Computed values

When B2CaLi4O6 [Pnnm] (under biaxial strain of +3% in the (100) plane) is calculated with HSE06@PBE, the calculated band gap is 6.2 eV.
Measurements on unstrained Nb2AlC (MAX phase, P63/mmc) find a band gap of 0 eV (a metal, no gap). We ran DFT-LDA on Nb2AlC [P63/mmc] (on the lattice of Zr2AlC) and found that its calculated band gap is 0.0 eV.
We ran vdW-DF2 on B7N8Sc [Amm2] and found that its calculated band gap is 1.5 eV.
When SnGeO4 [I-4m2] is calculated with HSE06@PBE, the calculated band gap is 2.7 eV.
When CuO [P42/mmc] (-0.8% biaxial strain in the (001) plane) is calculated with r2SCAN meta-GGA, the calculated band gap is 0.0 eV.
We ran DFT (PBEsol) on a 2D sheet of CrFeO4 (-1.5% in-plane uniaxial strain perpendicular to the shortest lattice vector) and found that its calculated band gap is 0.0 eV.
We ran DFT-LDA on C5Si4Ti [R3m] (4 GPa) and found that its calculated band gap is 1.1 eV.
In the lab, AlGa3N4 (alloy, P63mc) shows a band gap of 3.95 eV (film, 106 nm, 300 K, spectroscopic ellipsometry). When AlGa3N4 [P3m1] (uniaxial strain ∥ [0001]: -0.8%) is calculated with PBE0@PBE, the calculated band gap is 4.4 eV.
When ReSTe [P-6m2] (2 GPa) is calculated with DFT-LDA, the calculated band gap is 0.0 eV.
We ran revPBE on Se2Ta3Te6W [P3m1] and found that its calculated band gap is 0.0 eV.
We ran PW91 on MnZn3 [Cmmm] (constrained to the MnCu3 lattice) and found that its calculated band gap is 0.0 eV.
When Cd2SSe [P4/mmm] (4 GPa) is calculated with DFT (PBE), the calculated band gap is 0.0 eV.
When KO3Ta (Pm-3m) is measured, the band gap is 3.6 eV (perovskite). When perovskite KO3Ta is calculated with r2SCAN meta-GGA, the calculated band gap is 2.6 eV.
In the lab, Al0.5Ga1.5O3 (alloy, monoclinic beta, C2/m) shows a band gap of 5.15 eV (film, XPS energy loss onset). When AlGa3O6 [R3] is calculated with r2SCAN meta-GGA, the calculated band gap is 4.2 eV.
As measured, Ga2O3 (R-3c) has a band gap of 5.1 eV (α, corundum). We ran vdW-DF on alpha-Ga2O3 [R-3c] and found that its calculated band gap is 3.0 eV.
As measured, C (diamond, Fd-3m) has a band gap of 5.5 eV (300 K). When 4H diamond (C) is calculated with GW (G0W0 from PBE), the calculated band gap is 5.8 eV.